Compound & Symmetry & Case & Method & Result & experimental value \\
\hline
Ru$_{7}$Nb$_{2}$Ta$_{2}$Ti$_{3}$ & Pm, no. 6 & neutral missing ruthenium atom (VRu) (site 2 of 7), pure-element reservoirs, 28-atom supercell & PET-OMAD-S (machine-learned potential) & formation energy E$_{f}$ 2.02 eV & - \\
MgAs$_{3}$P & Pc, no. 7 & - & PET-OMat-S (machine-learned potential) & formation enthalpy -0.22 eV per atom & - \\
InCuTe$_{2}$ & Pmn2$_{1}$, no. 31 & - & HSE06 & calculated direct band gap 0.337 eV; reciprocal of the direction-averaged inverse hole effective mass 0.394 mₑ & InCuTe2 (I-42d): band gap 0.97 eV (single crystal, 293 K, absorption edge from transmission and reflection); InCuTe2 (chalcopyrite, I-42d): hole mass 0.158 m_e (split-off, optical) \\
Zn$_{2}$Mg$_{2}$Sr & I4/mmm, no. 139 & (100) surface, 8.8 Å thick & HSE06 & calculated energy gap 0.00 eV & - \\